Calculated properties

Task: estimate the HSE06@PBE result for K2NaCl3 [P-3m1] ((0001)-plane biaxial strain: +1.2%).
Answer: calculated smallest direct gap 6.176 eV

Q: What does HSE give for NaLiAu2Se2 [P4mm]?
A: The calculated smallest direct gap is 0.200 eV.

Q: What does HSE06@PBE give for ordered Ge0.375Si0.625 [Cm] (external pressure of 4 GPa)?
A: The calculated smallest direct gap is 1.070 eV.

Task: estimate the HSE06@PBE result for a two-dimensional crystal of diantimony trisulfide (Sb2S3) (lattice parameters set to Sb2Se3 values).
Answer: calculated smallest direct gap 1.539 eV

Task: estimate the HSE result for Ca2In2O5 [Ima2].
Answer: calculated smallest direct gap 2.385 eV

Q: What does SCAN give for Pb2HfTiO6 [R3m]?
A: The calculated smallest direct gap is 3.131 eV.

Task: estimate the r²SCAN result for Pb6S5Se [C2/m] ((001)-plane biaxial strain: +1.5%).
Answer: calculated smallest direct gap 0.710 eV

Q: What does r²SCANh give for Sn3N4 [P63/m] (at 20 GPa, started as P63)?
A: The calculated smallest direct gap is 2.639 eV.
In the lab, Sn3N4 (Fd-3m) at ambient pressure shows a band gap of 1.6 eV (powder, soft X-ray absorption and emission spectroscopy).

Task: estimate the PBE0@PBE result for hexagonal caesium magnesium chloride [P63/mmc] ((0001)-plane biaxial strain: +0.5%).
Answer: calculated smallest direct gap 7.178 eV
As measured, unstrained CsMgCl3 (P63/mmc) has a band gap of 8.5 eV.

Q: What does HSE06@PBE give for InAlPSb [Pmm2] (-3% [001] uniaxial strain)?
A: The calculated smallest direct gap is 0.953 eV.

Q: What does GGA-PBEsol give for Ruddlesden-Popper Sr2SnO4 [I4/mmm] (-0.5% biaxial strain in the (001) plane)?
A: The calculated smallest direct gap is 3.233 eV.
As measured, unstrained Sr2SnO4 (Cmce) has an optical gap of 4.6 eV (roughly, at an unstated temperature, by optical absorption).

Task: estimate the HSE06@PBE result for fluorite calcium difluoride (uniaxial ε_[001] = +3%, ε⊥ = 0).
Answer: calculated smallest direct gap 9.519 eV
In experiments on unstrained CaF2 (Fm-3m), the smallest direct gap is 12.1 eV (far-UV reflectance).

Q: What does HSE06@PBE give for MgZn2O3 [I-4m2]?
A: The calculated smallest direct gap is 3.232 eV.
Experimentally, MgZn2O3 (alloy, P63mc) has a band gap of 3.99 eV (film, optical transmission).

Task: estimate the r²SCAN result for In2GaAlAs4 [Cm].
Answer: calculated smallest direct gap 0.702 eV

Q: What does HSE give for Pb3Ti2SnO9 [P4mm] (-0.75% biaxial strain in the (001) plane)?
A: The calculated smallest direct gap is 3.615 eV.

Task: estimate the GGA-PBE result for a two-dimensional crystal of bismuth(III) chloride (BiCl3).
Answer: calculated smallest direct gap 3.368 eV

Task: estimate the HSE06@PBE result for In2AlAs3 [I-4m2].
Answer: calculated smallest direct gap 0.935 eV

Task: estimate the LDA result for lead zirconate titanate 50/50 (Pb2ZrTiO6) [P4mm] ((001)-plane biaxial strain: -0.5%).
Answer: calculated smallest direct gap 1.931 eV

Q: What does MS2 give for ordered Mg0.5Zn0.5O [P3m1] ((0001)-plane biaxial strain: +1.6%)?
A: The calculated smallest direct gap is 1.602 eV.
Experiment gives Mg0.5Zn0.5O (alloy, P63mc) a band gap of 4.5 eV (film).

Task: estimate the HSE06@PBE result for lutetium orthoniobate (LuNbO4) [P2/c] ((001)-plane biaxial strain: +1.5%).
Answer: calculated smallest direct gap 5.714 eV

Task: estimate the HSE06@PBE result for Pb2HfZrO6 [P4mm] ((100)-plane biaxial strain: +2%).
Answer: calculated smallest direct gap 3.798 eV

Q: What does GW (G0W0@PBE) give for Zr2HfO6 [P-3m1]?
A: The calculated smallest direct gap is 5.055 eV.

Task: estimate the LDA result for aluminum(III) oxide (Al2O3) [R3m] ((0001)-plane biaxial strain: -0.75%).
Answer: calculated smallest direct gap 4.410 eV
Experimentally, unstrained Al2O3 (sapphire, R-3c) has a band gap of 9.25 eV.

Task: estimate the PBE+D3(BJ) result for CdZn5Se6 [Amm2].
Answer: calculated smallest direct gap 0.478 eV
As measured, CdZn5Se6 (alloy, F-43m) has a band gap of 2.43 eV (295 K, free-exciton photoluminescence).